Calculated properties

DFT-PBEsol gives orthorhombic PbZrO3 (space group Amm2) (remark: without LO-TO splitting) a maximum zone-center phonon frequency (no LO-TO splitting) of 556 cm^-1.
DFT-PBEsol predicts that KLaHf2O6 (space group Amm2) has an atomic volume of 14 A^3/atom.
DFT-PBEsol predicts that HfV3O8 (space group Pmmm) (+3% biaxial strain in the (001) plane) has a largest single-site spin moment (m_max) of 1.091 μ_B and a mean in-plane stress σ_∥ (positive = tensile) of 14.81 GPa.
DFT-PBE gives hexagonal CdS (under biaxial strain of -2.4% in the (0001) plane) (remark: doubtful) a static dielectric constant of 10. Experiment gives unstrained CdS (P63mc) a static permittivity of 8.9 (300 K).
DFT-PBE predicts that MgCd2Zn5S8 (space group P3m1) has an effective mass of electrons of 0.17 m₀.
DFT-r2SCAN gives a two-dimensional structure of RuBr3 a net magnetization of 0.2 μB per atom.
SevenNet-l3i5 (machine-learned potential) predicts that rock-salt ZrN (space group Fm-3m) (uniaxial strain ε = -2.4% along [110]) (remark: without LO-TO splitting) has a maximum zone-center phonon frequency (no LO-TO splitting) of 475 cm^-1.
DFT-PBEsol predicts that tetragonal Mn3Co3Pt2 (space group P4mm) (+2% biaxial strain parallel to (001), zero out-of-plane strain) (remark: not the ground state) has a net magnetization of 2.1 μB per atom.
PBE+D3(BJ) gives 8H-ZnS (uniaxial strain ε = +4.5% along [0001]) a theoretical min. direct gap of 1.771 eV. When unstrained ZnS (8H, P63mc) is measured, the band gap is 3.83 eV.
LAK predicts that hexagonal BaP2 (space group P6/mmm) has a D(E) averaged from about 0.2 eV below to about 0.2 eV above E_F of 0.421 states/eV per atom.
DFT-PBE gives rhombohedral Pb3Sn2S2Se3 (space group R-3m) (under biaxial strain of +1% in the (10-10) plane) a cell length a of 4.275 Å, a c-axis length of 53.13 Å, a density of 6.811 g/cc, an average nearest-neighbor distance of 3.016 Å, a minimum distance from Sn to its nearest neighbors of 2.942 Å and a distance from tin to the furthest atom in its first coordination sphere of 3.042 Å.
SevenNet-l3i5 (machine-learned potential) gives tetragonal LaYAl2O6 (space group P4/mmm) (uniaxial strain ε = -0.8% along [001]) (remark: without LO-TO splitting) a maximum zone-center phonon frequency (no LO-TO splitting) of 742 cm^-1.
DFT-r2SCAN gives tetragonal BaYMn2O5 (space group P4/nmm) a net magnetization of 0.0 μB per atom. Measurements on it find a saturation moment per atom of 0.1056 μB (powder, magnetization).
DFT (LDA) predicts that Heusler LaAg2In (under biaxial strain of +1.5% in the (110) plane) has a D(E) averaged from about 0.2 eV below to about 0.2 eV above E_F of 0.435 states/eV per atom and a mean Fermi speed of 5.866 10⁵ m/s.
DFT-PBEsol gives cubic HfO2 (space group Fm-3m) a density of 10.88 g/cc, an average nearest-neighbor distance of 2.185 Å, a cell length a of 5.047 Å and a minimum pair distance r_min around Hf sites of 2.185 Å. Measurements on it find a density of 10.3 g/cm³ (fluorite, high-temperature phase) and a = 5.12 Å (fluorite).
vdW-DF-cx gives cubic K3PBr6 (space group Fm-3m) an atomic volume of 34 A^3/atom.
GLLB-SC gives MgI2O6 (space group P3) (+1.6% biaxial strain in the (0001) plane) a theoretical min. direct gap of 5.642 eV.
DFT-PBEsol gives orthorhombic Re3B (space group Cmcm) a distance from boron to the furthest atom in its first coordination sphere of 2.236 Å.
DFT-PBEsol gives monoclinic YSc2In2N5 (space group Cm) (under biaxial strain of -1% in the (001) plane) an atomic volume of 12 A^3/atom.
GW (G0W0@PBE) gives trigonal Al5InN6 (space group P31m) (under biaxial strain of +3% in the (0001) plane) a theoretical min. direct gap of 3.671 eV.
DFT-PBE predicts that monoclinic Al2NP (space group Cm) has a theoretical E_g of 0.4 eV.
optB86b-vdW gives monoclinic HfTaSe4 (space group C2/m) a D(E) averaged from about 0.2 eV below to about 0.2 eV above E_F of 0.354 states/eV per atom.
DFT-PBE gives CuZr (space group Pm-3m) (+3% biaxial strain in the (111) plane, other dimensions held) (remark: doubtful) a net magnetization of 0.2 μB per atom.
WC gives tetragonal HfSnO4 (space group P-4m2) an atomic volume of 11 A^3/atom.
PET-MAD-S 1.6 (machine-learned potential) predicts that α-Zr (space group P63/mmc) (under biaxial strain of -2.4% in the (0001) plane) has a strain energy of 14.63 meV atom⁻¹ and a mean in-plane stress σ_∥ (positive = tensile) of -4.147 GPa.
DFT-r2SCAN predicts that Sr2CuO3 (space group Immm) (+0.75% uniaxial strain along [010]) has a cell length a of 3.510 Å, a lattice parameter b of 3.962 Å, a c-axis length of 12.60 Å, a density of 5.434 g/cc, an average nearest-neighbor distance of 2.138 Å and a minimum distance from Cu to its nearest neighbors of 1.942 Å. In experiments on Sr2CuO3 (Immm), a = 3.496 Å (X-ray powder diffraction, on the paper's own axes).
DFT (LDA) gives monoclinic W2MoSi6 (space group C2/m) (under biaxial strain of -4.5% in the (001) plane) a theoretical E_g of 0.0 eV.
DFT-PBEsol gives Hg2Be5S6Te (space group R3m) an atomic volume of 18 A^3/atom.
DFT (LDA) predicts that trigonal ReMoSSe3 (space group P3m1) has a ΔH_f of -0.5 eV per atom.
EAM (force field) gives hexagonal close-packed Pd (under biaxial strain of -1% in the (10-10) plane) a strain energy of 2.411 meV atom⁻¹ and a mean in-plane stress σ_∥ (positive = tensile) of -2.622 GPa.
vdW-DF-cx predicts that Pb2ZrSnO6 (space group I4mm) has a ΔH_f of -2.2 eV per atom.
B3LYP predicts that Al3PAs2 (space group Imm2) (at 6 GPa) has a theoretical min. direct gap of 2.980 eV.